DFT results

monoclinic TiPtS3Se in Cm, monoclinic; r2SCANh+SOC; calculated widest DOS gap near the Fermi level E_F 0.966 eV; calculated gap between the highest occupied and lowest unoccupied levels 0.966 eV
Al7As5Sb2 in I-4m2, neutral O interstitial, 28-atom cell; DFT-HSE06; calculated widest DOS gap near the Fermi level E_F 1.158 eV; calculated gap between the highest occupied and lowest unoccupied levels 1.158 eV
cubic strontium titanate; PBEsol+SOC; calculated widest DOS gap near the Fermi level E_F 1.803 eV; calculated gap between the highest occupied and lowest unoccupied levels 1.803 eV [observed: band gap = 3.2 eV (powder, photoelectrochemical photocurrent spectrum)]
orthorhombic rubidium telluride RbTe in Pbam, orthorhombic, neutral native tellurium interstitial (Te_i), supercell size: 32 atoms; DFT (LDA); calculated widest DOS gap near the Fermi level E_F 0.820 eV; calculated gap between the highest occupied and lowest unoccupied levels 0.820 eV
α-magnesium sesquicarbide; DFT-PBEsol; calculated widest DOS gap near the Fermi level E_F 1.571 eV; calculated gap between the highest occupied and lowest unoccupied levels 1.571 eV
rhombohedral ordered Cd0.25Zn0.75S0.5Te0.5 in R3m, rhombohedral, substitutional aluminum impurity at the zinc site (Al_Zn) (next to 1 S and 3 Te), 1/12 substitution; DFT-r2SCAN; calculated widest DOS gap near the Fermi level E_F 0.235 eV; calculated gap between the highest occupied and lowest unoccupied levels 0.000 eV
monoclinic wolframite scandium niobate, substitutional gadolinium impurity at the scandium site (Gd_Sc), 1/4 substitution; DFT-PBEsol; calculated widest DOS gap near the Fermi level E_F 3.474 eV; calculated gap between the highest occupied and lowest unoccupied levels 3.474 eV [observed: ScNbO4 (P2/c): optical gap = 4.8 eV (from a fit with excitons, not a Tauc plot, at room temperature, by diffuse reflectance, on a powder)]
monoclinic Li3TaO4 (lithium orthotantalate) in C2/m, monoclinic, neutral vacancy on the tantalum sublattice (V_Ta), supercell size: 48 atoms; DFT-r2SCAN; calculated widest DOS gap near the Fermi level E_F 1.706 eV; calculated gap between the highest occupied and lowest unoccupied levels 0.000 eV [observed: undoped Li3TaO4 (alloy, Fm-3m): band gap = 4.65 eV]